Calculated properties

* VPtSSe3 (space group P3m1, No. 156), +1.5% shear deformation between [1-100] and [0001]: PBEsol D(E) averaged from about 0.2 eV below to about 0.2 eV above E_F 0.458 states/eV per atom, spin polarisation near the Fermi level 75.72 %, max. atomic spin moment m_s 1.758 μB
* GeBi4Te7 (space group P-3m1, No. 164), -1.5% biaxial strain parallel to (0001): GFN1-xTB (tight binding) total energy per atom referenced to zero strain 2.049 meV atom⁻¹, average in-plane stress (tensile positive) -0.775 GPa
* Ba2ZrPbO6 (space group Fm-3m, No. 225), external pressure of 5 GPa: PBE a 8.442 Å, theoretical density 7.387 g cm⁻³, mean NN distance 2.263 Å, mean bond length between the Pb site and its 6 nearest neighbours 2.147 Å
* palmierite-type strontium orthovanadate: r2SCAN volume per atom 14.1 A^3/atom; vs experiment: volume 14.10 Å³/atom (diffraction)
* WMoSi4 (space group P2), +1.5% biaxial strain in the (100) plane: PBEsol d_max from W to its first coordination shell 2.681 Å, strain component in the direction normal to (100) -0.719 %
* Li5F3Cl2 (space group R-3m), at 6 GPa: PBEsol m_h* (harmonic average over directions) 0.783 m_e
* Mg3SeTe2 (space group P3m1, No. 156), under biaxial strain of +1% in the (0001) plane, other dimensions fixed: PBEsol ε_s 8.0
* hcp technetium (space group P6_3/mmc, No. 194): vdW-DF-cx volume per atom 14.0 A^3/atom; vs experiment: volume 14.30 Å³/atom (diffraction)
* ZrSn3Se8 (space group P-3m1, No. 164): rVV10 calculated bandgap energy 0.24 eV
* BiMn2VO7 (space group Cm), +1% biaxial strain in the (001) plane: PBE (remark: doubtful) m_h* (harmonic average over directions) 1.330 m_e
* Gd2NiAsP (space group P6_3/mmc, No. 194): PBE+U a 4.081 Å, c lattice constant 14.41 Å
* La2ZnZr3O10 (space group I-4m2): PBE electron effective mass 0.62 m_e
* VTe2, sheet: r2SCAN (remark: doubtful) D(E) averaged from about 0.2 eV below to about 0.2 eV above E_F 0.584 states/eV per atom, max. atomic spin moment m_s 1.472 μB
* ScInN2 (space group P4/mmm), +3% uniaxial strain along [001], other dimensions held: PBE+D3(BJ)-ATM total energy per atom referenced to zero strain 9.059 meV atom⁻¹, applied uniaxial stress (σ > 0 for tension) 7.563 GPa
* HfSn3O8 (space group Pm, No. 6), -1.6% [100] uniaxial strain: PBE0 calculated minimum direct band gap 4.695 eV
* RuFe2Pd (space group P4/mmm), -0.75% biaxial strain in the (100) plane: MACE-MPA-0 (machine-learned potential) (remark: not the ground state) volume per atom 13.7 A^3/atom
* Si3P4 (space group P31c, No. 159): PET-MAD-S 1.6 (machine-learned potential) lowest zone-center optical phonon frequency (negative if imaginary) 62.26 cm^-1
* ordered NiGe0.5Si0.5 (space group Pmn2_1, No. 31), +2% biaxial strain parallel to (010): PBEsol D(E) averaged from about 0.2 eV below to about 0.2 eV above E_F 0.294 states/eV per atom, total energy per atom referenced to zero strain 7.654 meV atom⁻¹, average in-plane stress (tensile positive) 4.592 GPa
* MgZn3O4 (space group P3m1), -2% uniaxial strain along [0001]: PBE total energy per atom referenced to zero strain 1.936 meV atom⁻¹, applied uniaxial stress (σ > 0 for tension) -2.259 GPa
* ordered Sn0.5Ge0.5Sb2Te4, ultrathin sheet, biaxial strain ε_∥ = +4%: HSE06 electron affinity 4.67 eV
* ordered PbS0.5Se0.5, ultrathin sheet, biaxial strain ε_∥ = +1%: PBEsol (remark: doubtful) m_h* (harmonic average over directions) 0.183 m_e
* B2 ZnCu: PET-OMat-S (machine-learned potential) volume per atom 13.0 A^3/atom; vs experiment: volume 12.77 Å³/atom (diffraction)
* TiAl3 (titanium trialuminide) (space group I4/mmm, No. 139), cell parameters taken from HfAl3: optB86b-vdW D(E) averaged from about 0.2 eV below to about 0.2 eV above E_F 0.370 states/eV per atom
* hcp cobalt (space group P6_3/mmc, No. 194): r2SCAN+rVV10 volume per atom 10.5 A^3/atom; vs experiment: volume 11.08 Å³/atom (diffraction)
* Pt3NiGe2Si2 (space group Pm, No. 6), +2.4% [001] uniaxial strain: PET-OMat-S (machine-learned potential) total energy per atom referenced to zero strain 3.126 meV atom⁻¹, applied uniaxial stress (σ > 0 for tension) 2.552 GPa
* PtNi3Al4 (space group R3): PBE (remark: doubtful) D(E) averaged from about 0.2 eV below to about 0.2 eV above E_F 0.259 states/eV per atom
* MnAuNiIn (space group F-43m, No. 216): LDA magnetization M 1.00 μB per atom
* NaLaPb2O6 (space group P4/mmm, No. 123): r2SCAN (remark: doubtful) D(E) averaged from about 0.2 eV below to about 0.2 eV above E_F 0.035 states/eV per atom
* WSTe (space group P-3m1, No. 164), -0.75% biaxial strain parallel to (0001): GW (G0W0 from PBE) calculated bandgap energy 0.74 eV
* chalcopyrite MgSiP2 (space group I-42d), -1.6% uniaxial strain along [001]: PBEsol electron effective mass 0.35 m_e
* TlSe-type thallium indium disulfide: revTPSS (remark: doubtful: it includes the strain energy of another functional's geometry) enthalpy of formation -0.52 eV atom⁻¹
* Fe2Co6NiSi3 (space group I4/mmm, No. 139), +2% [100] uniaxial strain: WC magnetization M 1.00 μB per atom